DFT results

G₀W₀@r2SCAN predicts that CsBiHgTe3 (Cmcm) (atoms: as cut, against: water) has a calculated band gap by G0W0 of 1.22 eV.
DFT (r2SCAN) gives HfTa2B4(001) surface (Immm, No. 71) a work function of 4.07 eV.
r2SCAN+rVV10 predicts that perovskite lanthanum lutetium oxide has a density of 8.25 g/cm³, an energy above competing phases of -16 meV/atom and a cohesive energy of 7.28 eV/atom.
hybrid DFT (HSE06) predicts that scheelite-type neodymium arsenate (remark: 4f levels left out) has a calculated least direct gap of 6.23 eV and a calculated band gap with spin-orbit coupling of 6.22 eV.
hybrid DFT (HSE06) gives MgVO3 (Cmcm) (remark: the magnetic order is undecided) a net magnetic moment of 0.00 μB per atom.
RPBE gives the (110) surface of Ni3V2O8 (Cmce) (slab: large) an adsorption energy of H by RPBE of -0.79 eV.
hybrid DFT (HSE06) predicts that double perovskite lanthanum magnesium titanate has an electronic permittivity of 4.46, a lowest optical vibration at Γ of 88 cm⁻¹ and a highest vibration at Γ, with the longitudinal shift of 721 cm⁻¹.
DFT (r2SCAN) predicts that tricopper silicide (P63/mmc, No. 194) has a net magnetic moment of 0.00 μB per atom.
r2SCAN+rVV10 predicts that Cu2HfTe3 (C2/m, No. 12) has a net magnetic moment of 0.00 μB per atom.
HSE06 with spin-orbit coupling where it matters, at 300 K gives calcite-type indium borate (R-3c, No. 167) a density-of-states mass of the electrons in HSE06 of 0.47 mₑ.
DFT (LDA) predicts that YAu2Si2 (I4/mmm, No. 139) has a shear modulus of 51 GPa and a Young's modulus of 137 GPa.
DFT (r2SCAN) predicts that LiCo5Al6 (Cmmm, No. 65) has a volume of 11.7 Å³ per atom.
B3LYP predicts that Ga3Al8BiP12 (P1, No. 1) has a calculated band gap of 1.41 eV.
DFT (r2SCAN) gives UIrGe2 (Immm, No. 71) a net magnetic moment of 0.00 μB per atom.
HSEsol gives Zn8Ge8Sb15Se (C2) a net magnetic moment of 0.00 μB per atom.
DFT (r2SCAN) gives AgHgGaS3 (Cm, No. 8) a volume of 23.0 Å³ per atom.
r2SCAN+U predicts that Na2Ni7O14 (P-1) has a shear modulus of 40 GPa and a Young's modulus of 100 GPa.
DFT (r2SCAN) gives TiFePt2 (I4/mmm, No. 139) a volume of 14.4 Å³ per atom.
r2SCAN+rVV10 predicts that SrLaAl3O7 (Cmm2, No. 35) has a volume of 13.4 Å³ per atom.
r2SCAN+rVV10 gives Ca9Sn3O2 (P4/mmm, No. 123) a shear modulus of 45 GPa and a Young's modulus of 104 GPa.
DD-RSH-CAM with spin-orbit coupling predicts that K6ZnS4 (P63mc, No. 186) has a calculated excess of the least direct gap over the band gap by DD-RSH-CAM of 0.00 eV.
the study of a defect (r2SCAN, along one configuration coordinate) gives In on P's site in β-CdP2 (P43212) a width of the defect's emission band at half its height, at 300 K of 0.21 eV and a defect's Huang-Rhys factor of 7.7.
r2SCAN+rVV10 predicts that chalcopyrite copper aluminum diselenide (I-42d, No. 122) has a volume of 21.4 Å³ per atom. Experimentally, it has a volume of 21.54 Å³/atom (diffraction).
DFT (r2SCAN) predicts that Hf5TiN5(20-1) surface (C2/m, No. 12) has a surface energy of 1.67 J/m².